Calculated properties

Crystal; Space group; Case; Method; Remark; Result; experiment
ordered NiGe0.5Si0.5; P4/nmm; -; rSCAN; -; density of electronic states g(E) within roughly 0.2 eV on either side of the Fermi level 0.286 states/eV per atom; -
Au5AgP; P4/mmm; -; r2SCAN; -; density of electronic states g(E) within roughly 0.2 eV on either side of the Fermi level 0.308 states/eV per atom; -
WMo3; P2/m; +1.5% uniaxial strain along [001]; PBEsol; -; "density of electronic states g(E) within roughly 0.2 eV on either side of the Fermi level 0.596 states/eV per atom; ⟨v_F⟩ 7.003 10⁵ m/s; elastic strain energy 3.669 meV/atom; uniaxial stress (+ tensile, − compressive) 5.191 GPa"; -
Y2Mn2Ga2Si; C2/m; -; r2SCAN; -; density of electronic states g(E) within roughly 0.2 eV on either side of the Fermi level 0.615 states/eV per atom; -
CrFe3Te4; P-43m; -; r2SCAN+SOC; -; "density of electronic states g(E) within roughly 0.2 eV on either side of the Fermi level 0.442 states/eV per atom; largest atomic spin magnetic moment 2.586 μB; largest orbital moment magnitude on any atom 0.100 μB"; -
LiS8; Cm; -; r2SCAN; doubtful: the average over energy may be far from the value at the Fermi level itself, and can even change the other way; density of electronic states g(E) within roughly 0.2 eV on either side of the Fermi level 0.181 states/eV per atom; -
FeIr3Ga2; P4/mmm; +2% biaxial strain in the (110) plane; HLE17; -; "density of electronic states g(E) within roughly 0.2 eV on either side of the Fermi level 0.360 states/eV per atom; spin polarization near the Fermi level -45.59 %; largest atomic spin magnetic moment 3.255 μB"; -
Co2Pd3Fe; Pmm2; -; PBEsol; -; "density of electronic states g(E) within roughly 0.2 eV on either side of the Fermi level 1.000 states/eV per atom; spin polarization near the Fermi level -73.12 %; largest atomic spin magnetic moment 3.034 μB"; -
TaIrCo4; F-43m; +1.5% (001) biaxial strain, out-of-plane dimension fixed; PBEsol; -; "density of electronic states g(E) within roughly 0.2 eV on either side of the Fermi level 1.615 states/eV per atom; spin polarization near the Fermi level -61.20 %; largest atomic spin magnetic moment 1.342 μB; magneto-crystalline anisotropy energy per atom (positive values indicate an easy axis) 0.026 meV/atom; magnetocrystalline anisotropy constant K (K > 0 for an easy axis) 0.347 MJ/m³; orbital moment m_orb of the most strongly magnetic element 0.057 μB"; -
RhAl2Cu2; P4/m; (001) biaxial strain, ε = -1.5%; PBEsol; -; density of electronic states g(E) within roughly 0.2 eV on either side of the Fermi level 0.421 states/eV per atom; -
Ir3Si2; P-3m1; -2% biaxial strain in the (0001) plane; r2SCAN; -; "density of electronic states g(E) within roughly 0.2 eV on either side of the Fermi level 0.195 states/eV per atom; elastic strain energy 12.87 meV/atom; ⟨σ_∥⟩ (tension positive) -7.062 GPa"; -
Mn3Ga; Pmm2; pressure: 4 GPa; PBEsol; doubtful; "density of electronic states g(E) within roughly 0.2 eV on either side of the Fermi level 1.156 states/eV per atom; ⟨v_F⟩ 1.861 10⁵ m/s; spin polarization near the Fermi level 19.03 %; largest atomic spin magnetic moment 1.642 μB; ΔH relative to P63/mmc 13.37 meV/atom"; Mn3Ga (I4/mmm) at ambient pressure: ordered moment = 2 μB (powder, for Mn, neutron diffraction)